crystal & symmetry & experiment & functional & elastic shear modulus [GPa] & E-modulus [GPa] \\
\hline
triclinic Al15Sn8WO32 & P1 & - & r2SCAN & 34 & 84 \\
monoclinic Pd6AgHg5 & P2/m & - & r2SCAN+rVV10 & 42 & 115 \\
hexagonal SmMn6Ge6 & P6/mmm & - & r2SCAN & 92 & 223 \\
TaVCo & Amm2 & - & r2SCAN & 84 & 222 \\
orthorhombic Mg15Hf48MnN16 & Fmm2 & - & r2SCAN & 80 & 197 \\
tetragonal tetratantalum hafnium pentacarbide (HfTa4C5) & I4/m & HfTa4C5 (Fm-3m): Young's modulus = 459 GPa (ceramic, hot-pressed, 6.6% porosity) & r2SCAN & 226 & 550 \\
YNiSi2 & Cmcm & - & r2SCAN & 73 & 184 \\
Dy2O3 & Ia-3 & shear modulus = 64.4 GPa (Mn2O3 type, polycrystal, 298 K, resonance), Young's modulus = 186 GPa (powder, sonic resonance) & r2SCAN & 68 & 177 \\
orthorhombic calcium zirconate & - & Young's modulus = 180 GPa (ceramic) & r2SCAN & 94 & 236 \\
tetragonal ThAu2Si2 & I4/mmm & - & r2SCAN & 53 & 140 \\
trigonal NiAl2Se4 & P-3m1 & - & r2SCAN+rVV10 & 22 & 56 \\
triclinic Li4Mn3O7 & P-1 & - & r2SCAN+U & 71 & 176 \\